First-principles data

Calculations on Li2MgSnTe4 (I-4) with PBEsol yield a reciprocal of the direction-averaged inverse hole effective mass of 0.390 mₑ, a GH of 8.83 GPa, an isotropic Young's modulus in the Voigt–Reuss–Hill (VRH) scheme of 23.72 GPa, a C11 of 31.40 GPa and a C12 of 20.06 GPa.

Calculations on Li3SO4F (P-43m, No. 215) with MGGAC (remark: doubtful) yield a reciprocal of the direction-averaged inverse hole effective mass of 4.339 mₑ.

With r2SCAN+D3(BJ)-ATM, we obtain for C6H4Br2O2Se (Pc, No. 7) (at 2 GPa) (remark: doubtful) a reciprocal of the direction-averaged inverse hole effective mass of 3.849 mₑ.

Calculations on Hg2Cd3Se4Te (Imm2, No. 44) with AK13 yield a reciprocal of the direction-averaged inverse hole effective mass of 0.312 mₑ.

Calculations on CH3Cl3Sn (Pnma, No. 62) (at 3 GPa) with rVV10 (remark: doubtful) yield a reciprocal of the direction-averaged inverse hole effective mass of 1.304 mₑ.

Calculations on C4H9Cl2F3O3PSeSb (P21/c, No. 14) with vdW-DF-cx yield a reciprocal of the direction-averaged inverse hole effective mass of 3.243 mₑ.

With HSE06, we obtain for CrFCl2 (Immm, No. 71) (+1% biaxial strain in the (001) plane) a reciprocal of the direction-averaged inverse hole effective mass of 1.821 mₑ and a maximum site-projected spin moment of 2.930 μB.

With PBEsol, we obtain for Cs3SbO4 (Imm2, No. 44) (remark: doubtful) a reciprocal of the direction-averaged inverse hole effective mass of 3.556 mₑ.

With r2SCAN+D3(BJ), we obtain for C4H8N2O2Se (P-1, No. 2) (+3% uniaxial strain along [010]) (remark: doubtful: two programs disagree under rVV10) a reciprocal of the direction-averaged inverse hole effective mass of 3.091 mₑ.

Calculations on LiHgPS4 (I-4, No. 82) with PBEsol yield a reciprocal of the direction-averaged inverse hole effective mass of 0.929 mₑ.

Calculations on Sr2SnF8 (C2/m, No. 12) with HSE06 (remark: doubtful) yield a reciprocal of the direction-averaged inverse hole effective mass of 2.469 mₑ.

With PBEsol, we obtain for Zn7HgSe7Te (P3m1, No. 156) (-1% uniaxial strain along [0001]) (remark: doubtful: the gap is so narrow that the bands may be inverted) a reciprocal of the direction-averaged inverse hole effective mass of 0.243 mₑ.

With HISS, we obtain for CS2 (carbon disulphide) (P42/mnm, No. 136) (at 2 GPa) (remark: doubtful) a reciprocal of the direction-averaged inverse hole effective mass of 0.701 mₑ.

With r2SCAN+rVV10, we obtain for Mo2O2ICl7 (P1) (+1.5% biaxial strain in the (100) plane, other dimensions held) (remark: doubtful) a reciprocal of the direction-averaged inverse hole effective mass of 3.691 mₑ.

With MS1, we obtain for Lu2S3 (lutetium(III) sulfide) (R-3m, No. 166) (+2% biaxial strain in the (0001) plane) a reciprocal of the direction-averaged inverse hole effective mass of 0.898 mₑ.

Calculations on Ba4AgAuO6 (Cmcm) (at 5 GPa) with r²SCAN yield a reciprocal of the direction-averaged inverse hole effective mass of 0.764 mₑ.

Calculations on C6H8B2Te4 (P-1, No. 2) (at 0.5 GPa) with LDA yield a reciprocal of the direction-averaged inverse hole effective mass of 1.256 mₑ.

With TASK, we obtain for Li2TiF6 (P42/mnm) a reciprocal of the direction-averaged inverse hole effective mass of 3.770 mₑ.

With r²SCAN, we obtain for C2N2Se (Pbca) a reciprocal of the direction-averaged inverse hole effective mass of 1.938 mₑ.

With TPSS, we obtain for KAsSn2O6 (Amm2, No. 38) (at 6 GPa) a reciprocal of the direction-averaged inverse hole effective mass of 1.586 mₑ.

With r²SCAN, we obtain for LaAgOSe (P4/nmm) a reciprocal of the direction-averaged inverse hole effective mass of 0.537 mₑ, a GH of 36.56 GPa, an isotropic Young's modulus in the Voigt–Reuss–Hill (VRH) scheme of 94.21 GPa, a C11 of 146.4 GPa and a C12 of 53.50 GPa.

Calculations on Al2Si2O7 (P21/m, No. 11) with PBEsol yield a reciprocal of the direction-averaged inverse hole effective mass of 1.892 mₑ.

Calculations on a two-dimensional crystal of Hg6TeS3Se2 with SCAN (remark: doubtful) yield a reciprocal of the direction-averaged inverse hole effective mass of 0.240 mₑ.

With PBEsol, we obtain for Zn3SSeTe (Imm2) a reciprocal of the direction-averaged inverse hole effective mass of 0.231 mₑ.

With r²SCAN, we obtain for BaSiSb2O8 (C2/m) (on the lattice of BaSiP2O8) (remark: doubtful) a reciprocal of the direction-averaged inverse hole effective mass of 1.191 mₑ.

Calculations on CBr3F (tribromofluoromethane) (Pnma, No. 62) (at 4.5 GPa) with rVV10 yield a reciprocal of the direction-averaged inverse hole effective mass of 1.658 mₑ.

With r²SCAN, we obtain for hexagonal cadmium telluride (+1.2% shear strain between [11-20] and [1-100]) a reciprocal of the direction-averaged inverse hole effective mass of 0.259 mₑ, a total energy per atom referenced to zero strain of 0.195 meV per atom and a σ_shear of 0.158 GPa. Experiment gives unstrained CdTe (F-43m) a hole mass of 0.72 mₑ (of the heavy hole).

Calculations on GaN (gallium(III) nitride) (R3m, No. 160) (on the lattice of AlN) with PBEsol yield a reciprocal of the direction-averaged inverse hole effective mass of 0.455 mₑ. In experiments on unstrained GaN (wurtzite, P63mc), the hole mass is 0.8 m_e (approximate).

With LDA, we obtain for Al6Se5S (P3m1) (+3% biaxial strain in the (0001) plane) a reciprocal of the direction-averaged inverse hole effective mass of 0.523 mₑ.

With LDA, we obtain for C4F6 (R-3m, No. 166) (at 1.5 GPa) (remark: doubtful) a reciprocal of the direction-averaged inverse hole effective mass of 5.672 mₑ.

Calculations on HfSiO4 (Cmmm) with PBEsol yield a reciprocal of the direction-averaged inverse hole effective mass of 1.646 mₑ.

Calculations on Al2GaTe3 (C2/m, No. 12) with LDA yield a reciprocal of the direction-averaged inverse hole effective mass of 0.494 mₑ.